{"formula": "BaMg2AuSi", "sg": "I4mm", "case": "(100) surface, 4.5 Å film", "xc": "r2SCAN meta-GGA", "work function [eV]": 2.53}
{"formula": "La2Ag2SiSn", "sg": "P3m1", "case": "(11-20) surface, 9.3 Å film", "xc": "SG4", "work function [eV]": 3.35}
{"formula": "IrMgP(010) slab", "sg": "P2_1/c, no. 14", "case": "d_slab = 5.2 Å", "xc": "r2SCAN+SOC", "work function [eV]": 4.48}
{"formula": "Co2Ge3RhSc3(010) slab", "sg": "Amm2, no. 38", "case": "d_slab = 16.6 Å", "xc": "HISS", "work function [eV]": 3.46}
{"formula": "Rh(001) slab", "sg": "Fm-3m, no. 225", "case": "d_slab = 13.2 Å", "xc": "GGA-PBEsol", "work function [eV]": 5.17, "experimental value": "Rh (Fm-3m): work function = 4.76 eV"}
{"formula": "InSSc2(11-20) slab", "sg": "R-3m, no. 166", "case": "d_slab = 3.5 Å", "xc": "HSE06 hybrid DFT", "work function [eV]": 3.48}
{"formula": "CuV5(010) slab", "sg": "Cmmm, no. 65", "case": "d_slab = 6.0 Å", "xc": "vdW-DF-cx", "work function [eV]": 4.40}
{"formula": "Bi2GaSbTe6", "case": "P replacing Te (P_Te) (site 5 of 6) in a sheet, 1 in every 12 substituted", "xc": "r2SCAN+SOC", "work function [eV]": 5.24}
{"formula": "SnZr3(111) slab", "sg": "Pm-3m, no. 221", "case": "d_slab = 12.7 Å", "xc": "HSE06 hybrid DFT", "work function [eV]": 4.07}
{"formula": "CuIrTi4(110) slab", "sg": "P4/mmm, no. 123", "case": "d_slab = 6.4 Å", "xc": "GGA-PBEsol", "work function [eV]": 4.07}
{"formula": "Ge3LaPt(100) slab", "sg": "P2/m, no. 10", "case": "d_slab = 17.0 Å", "xc": "r2SCAN meta-GGA", "work function [eV]": 4.14}
{"formula": "Co2Pt", "case": "(001) slab, around 11 angstroms thick, outermost cobalt swapped out for iron", "xc": "HISS", "remark": "doubtful: the cells may be in different spin or electronic states, so their differences needn't come from the stated change", "work function [eV]": 4.87}
{"formula": "Al4NiPtRu2(110) slab", "sg": "P4/mmm, no. 123", "case": "d_slab = 4.3 Å", "xc": "HSE12", "work function [eV]": 4.98}
{"formula": "Al3Sc3Si2Zn(10-10) slab", "sg": "P-62m, no. 189", "case": "d_slab = 5.8 Å", "xc": "r2SCAN meta-GGA", "remark": "doubtful", "work function [eV]": 3.29}
{"formula": "AuSbSn2(11-20) slab", "sg": "R3m, no. 160", "case": "d_slab = 4.1 Å", "xc": "HSE06 hybrid DFT", "work function [eV]": 4.77}
{"formula": "FePt4Pd", "case": "(101) film, about 11 Å thick, with Au for the outermost Pt", "xc": "HSE12s", "remark": "doubtful", "work function [eV]": 4.98}
{"formula": "Ca2Fe2Ge2N(010) slab", "sg": "C2/m, no. 12", "case": "d_slab = 5.9 Å", "xc": "r2SCAN meta-GGA", "work function [eV]": 3.86}
{"formula": "GaRh3(111) slab", "sg": "Pm-3m, no. 221", "case": "d_slab = 8.8 Å", "xc": "r2SCAN meta-GGA", "work function [eV]": 4.94}
{"formula": "Ag7Cu(110) slab", "sg": "P4/mmm, no. 123", "case": "d_slab = 6.1 Å", "xc": "r2SCAN meta-GGA", "work function [eV]": 4.19}
{"formula": "Rh3Sn(111) slab", "sg": "Pm-3m, no. 221", "case": "d_slab = 6.8 Å", "xc": "SCAN+rVV10", "work function [eV]": 4.68}
{"formula": "FeIr2Ti3(101) slab", "sg": "P4/mmm, no. 123", "case": "d_slab = 8.4 Å", "xc": "GGA-PBEsol", "work function [eV]": 3.89}
{"formula": "AsCu3Te4(010) slab", "sg": "Pmn2_1, no. 31", "case": "d_slab = 14.3 Å", "xc": "HSE06 hybrid DFT", "work function [eV]": 5.50}
{"formula": "Sr3PdCu", "sg": "P21/m", "case": "(100) surface, 14.1 Å film", "xc": "GGA-PBEsol", "work function [eV]": 3.10}
{"formula": "Hf3S2SeTe3", "sg": "R3, no. 146", "case": "nanosheet, number of layers: 4", "xc": "rVV10", "remark": "doubtful", "work function [eV]": 4.79}
{"formula": "VNi3", "sg": "P63/mmc", "case": "(10-10) surface, 8.5 Å film", "xc": "DFT-LDA", "work function [eV]": 5.06}
{"formula": "Nb3Si2(100) slab", "sg": "P4/mbm, no. 127", "case": "d_slab = 13.4 Å", "xc": "optB88-vdW", "work function [eV]": 4.59}
{"formula": "IrSi(010) slab", "sg": "P2_1/c, no. 14", "case": "d_slab = 20.5 Å", "xc": "HSE06 hybrid DFT", "work function [eV]": 4.74, "experimental value": "IrSi (Pnma): work function = 5.08 eV (photoemission in UHV)"}
{"formula": "Pd4CuAl3", "sg": "P4/mmm", "case": "(110) surface, 10.7 Å film", "xc": "r2SCAN meta-GGA", "work function [eV]": 4.76}
{"formula": "Co6HfSi6(10-11) slab", "sg": "P6/mmm, no. 191", "case": "d_slab = 3.7 Å", "xc": "HSE06 hybrid DFT", "work function [eV]": 4.79}
{"formula": "Co7Cu(100) slab", "sg": "Imm2, no. 44", "case": "d_slab = 4.9 Å", "xc": "GGA-PBEsol", "work function [eV]": 4.60}
{"formula": "AuGa2Pd2(100) slab", "sg": "P4/mbm, no. 127", "case": "d_slab = 10.7 Å", "xc": "GGA-PBEsol", "work function [eV]": 4.90}
{"formula": "CoIr8Rh2(001) slab", "sg": "C2/m, no. 12", "case": "d_slab = 11.6 Å", "xc": "GGA-PBEsol", "work function [eV]": 4.99}